Task: estimate the PBE result for HfTiN2 [No. 129] (same cell size and shape as HfScN2).
Answer: calculated E_gap 0.00 eV

Task: estimate the r²SCAN result for Li2CoTi3O8 [No. 166].
Answer: largest atomic spin magnetic moment 2.650 Bohr magnetons

Task: estimate the vdW-DF-cx result for Cd2PCl [No. 160] (ε_biax = +2.4% in the (0001) plane).
Answer: elastic strain energy 9.423 meV/atom and direction-averaged in-plane stress σ_ip (positive for tension) 2.182 GPa

Q: What does PBE give for a 2D sheet of IrNbS4?
A: The calculated min. direct gap is 0.442 eV.

Q: What does MACE-MPA-0 (machine-learned potential) give for Cu2InAlO5 [No. 194]?
A: The VRH shear modulus G is 28.67 GPa, the Hill Young's modulus E_H is 80.76 GPa, the elastic constant C11 is 190.0 GPa, the elastic constant C12 is 122.8 GPa, the elastic constant C13 is 131.1 GPa and the elastic constant C33 is 176.8 GPa.

Q: What does PBEsol give for B2NP [No. 156] (2 GPa) (remark: doubtful: the average over energy may be far from the value at the Fermi level itself, and can even change the other way)?
A: The average DOS within approximately ±0.4 eV of the Fermi level is 0.231 states/eV per atom.

Q: What does r2SCAN+D3(BJ) give for MoReS3Se [No. 6]?
A: The E_form is -0.67 eV/atom.

Task: estimate the PET-MAD-S 1.6 (machine-learned potential) result for NbAsF [No. 65].
Answer: atomic volume 17.2 Å³ per atom

Q: What does PBEsol give for Hg4Zn4S5Se3 [No. 8] (+3% axial strain along [100] at fixed cross-section)?
A: The nearest-neighbor distance averaged over all atoms is 2.425 Å, the shortest Hg nearest-neighbour distance is 2.549 Å and the maximum first-shell bond length around mercury is 2.667 Å.

Task: estimate the PBE result for YZrSe2 [No. 166] (6 GPa).
Answer: average DOS within approximately ±0.2 eV of the Fermi level 0.508 states/eV per atom and mean Fermi speed 6.914 10⁵ m/s

Task: estimate the r²SCAN result for ScYAlN3 [P3m1].
Answer: atomic volume 14.3 Å³ per atom

Task: estimate the PBE result for L21 YCu2In.
Answer: bulk modulus 84 GPa

Q: What does PBE give for TlBiOSe [C2/m]?
A: The D_calc is 8.633 g/cm^3, the nearest-neighbor distance averaged over all atoms is 2.671 Å, the cell length a is 15.16 Å, the b lattice parameter is 3.850 Å, the c lattice constant is 6.707 Å and the lattice parameter β (conventional cell) is 92.36 °.

Task: estimate the PBE result for HfTa3C4 [No. 221] (2.5 GPa).
Answer: cell length a 4.504 Å, D_calc 13.98 g/cm^3, nearest-neighbor distance averaged over all atoms 2.252 Å, shortest C nearest-neighbour distance 2.252 Å, maximum first-shell bond length around carbon 2.252 Å and ΔV/V_0 -0.804 %

Task: estimate the rVV10 result for MoSnS3Se [No. 156].
Answer: E_form -0.45 eV/atom

Task: estimate the SCAN result for AlB2-type TaB2 [No. 191] (6 GPa).
Answer: atomic volume 8.9 Å³ per atom
In the lab, TaB2 (P6/mmm) at ambient pressure shows a volume of 8.93 Å³/atom (diffraction).

Task: estimate the PBEsol result for a sheet of Zr3Cl4F2 (+0.75% uniaxial strain in its plane, at right angles to a shortest lattice vector) (remark: doubtful).
Answer: m_e* 1.12 mₑ

Task: estimate the PBE result for moissanite-6H (SiC) (initial space group P63mc, form 1).
Answer: D_calc 3.172 g/cm^3, nearest-neighbor distance averaged over all atoms 1.895 Å, cell length a 3.095 Å, c lattice constant 15.19 Å and minimum distance from Si to any other atom 1.894 Å
Measurements on SiC (P63mc) find a density of 3.2 g/cm³ (α (6H)) and a = 3.073, c = 15.07 Å (α, 6H).

Q: What does r²SCAN give for ScMnO3 [R-3c]?
A: The average DOS within approximately ±0.2 eV of the Fermi level is 0.106 states/eV per atom, the spin polarization near the Fermi level is 100 % and the largest atomic spin magnetic moment is 3.406 Bohr magnetons.
Experimentally, ScMnO3 (hexagonal YMnO3 type, P63cm) has an ordered moment of 4 μB (for Mn, approximate, neutron diffraction).

Q: What does r²SCAN give for MnAg3 [No. 25] (remark: doubtful)?
A: The mean Fermi speed is 6.434 10⁵ m/s.

Q: What does WC give for NaAgO [No. 139] (I-4m2 before relaxation)?
A: The calculated min. direct gap is 1.391 eV.

Q: What does PBE+D3(BJ) give for Mo2SSe2Te [No. 156]?
A: The E_form is -0.63 eV/atom.

Q: What does LDA give for Cs2NaSbCl6 double perovskite [No. 225]?
A: The atomic volume is 28.5 Å³ per atom.

Task: estimate the rigid-ion Morse (force field) result for zincblende ZnO (ε_biax = +3% in the (111) plane) (remark: without LO-TO splitting).
Answer: ω_max(Γ) 436 cm-1
As measured, ZnO (P63mc) has a highest zone-centre phonon of 552 cm⁻¹ (the silent B1 mode, at 10 K, by inelastic neutron scattering, on a single crystal).

Task: estimate the PBE result for Al6PAs5 [P3m1].
Answer: atomic volume 23.1 Å³ per atom

Q: What does PET-OMat-S (machine-learned potential) give for Ta5W2C7 [R-3m] (+2.25% biaxial strain in the (0001) plane, other dimensions held)?
A: The elastic strain energy is 23.63 meV/atom and the direction-averaged in-plane stress σ_ip (positive for tension) is 14.65 GPa.

Task: estimate the CHGNet 0.3.0 (machine-learned potential) result for Nb [No. 225].
Answer: atomic volume 18.9 Å³ per atom
As measured, Nb (Im-3m) has a volume of 18.07 Å³/atom (diffraction).

Q: What does r²SCAN give for PtNi3GeSi3 [Pm] (+1% uniaxial strain along [100])?
A: The average DOS within approximately ±0.2 eV of the Fermi level is 0.280 states/eV per atom, the elastic strain energy is 0.761 meV/atom and the σ (uniaxial, tension positive) is 1.919 GPa.

Task: estimate the MACE-MPA-0 (machine-learned potential) result for FeAl2 [I4/mmm] (on the lattice of RuAl2).
Answer: bulk modulus 64 GPa

Task: estimate the PBE result for tetragonal WO3 [No. 129].
Answer: elastic constant C44 56.74 GPa

Q: What does MACE-MPA-0 (machine-learned potential) give for MgCd2HgSe4 [Pmm2]?
A: The atomic volume is 29.7 Å³ per atom.

Q: What does PBE give for phase III KNO3 ([1-100] axis strained uniaxially by +2%)?
A: The softest optical mode frequency at q = 0 (negative if unstable) is 67.75 cm-1, the average high-frequency dielectric constant is 2.129 and the direction-averaged n(0) is 1.459.
When unstrained KNO3 (Pnma) is measured, the refractive index is 1.335 (at 589 nm, lower of two listed indices).